First-principles data

With GAM, we obtain for LiCa5Zn5Sn in Imm2, orthorhombic (remark: doubtful: it includes the strain energy of another functional's geometry) an E_f of -0.07 eV/atom.
Calculations on RuIrCuZn in F-43m, cubic (fixed FeIrCuZn cell) with r²SCAN yield a computed band-gap energy of 0.00 eV.
With HSE12s, we obtain for Ba2InSbO6 in P4/mmm, tetragonal a computed minimum direct band gap of 2.846 eV.
With LDA, we obtain for orthorhombic cesium lead bromide in Pnma, orthorhombic (-2.4% strain along the [010] axis, no transverse cell relaxation) a computed minimum direct band gap of 2.816 eV.
Calculations on BaHfN2 in P4/nmm, tetragonal with MS2 yield a computed minimum direct band gap of 1.380 eV. As measured, it has a smallest direct gap of 2.18 eV (298 K, diffuse reflectance).
Calculations on Bi2InS4I in C2/m with HSE06 (remark: doubtful: it includes the strain energy of another functional's geometry) yield an E_f of -0.48 eV/atom.
Calculations on Hf2TiW3C2 in P3m1, trigonal (+2.25% equibiaxial strain in (0001)) with BLYP yield an electronic DOS in a window of about ±0.2 eV centered on the Fermi energy of 1.003 states/eV per atom.
Calculations on ZnPbHg6S8 in Pm, monoclinic with PET-OMAD-S (machine-learned potential) (remark: without LO-TO splitting) yield a top zone-centre optical mode of 293 cm^-1.
Calculations on TeO3 in P-421c with rev-vdW-DF2 yield a median photon energy of the optical transitions of 2.978 eV.
With HSE06+SOC, we obtain for Co2Ga2Se5 in P-3m1, trigonal (P = 1.5 GPa) a maximum site-projected spin moment of 1.371 Bohr magnetons and a largest absolute orbital contribution to an atom's magnetic moment of 0.135 Bohr magnetons.
Calculations on beta2-Na2UF6 with r²SCAN yield an average volume per atom of 12.6 A^3/atom. When Na2UF6 (P3) is measured, the volume is 13.01 Å³/atom (diffraction).
With GGA-PBEsol, we obtain for Zn2PbSe4 in I-42m, tetragonal (remark: doubtful: differences from other cells or methods may come from unequal k-meshes, smearings or other settings) a modulus of rigidity (Hill average) of 17.19 GPa, a VRH-averaged elastic modulus E of 43.44 GPa, a C11 of 41.14 GPa, a C12 of 20.56 GPa, a C13 of 25.96 GPa and a C33 of 53.65 GPa.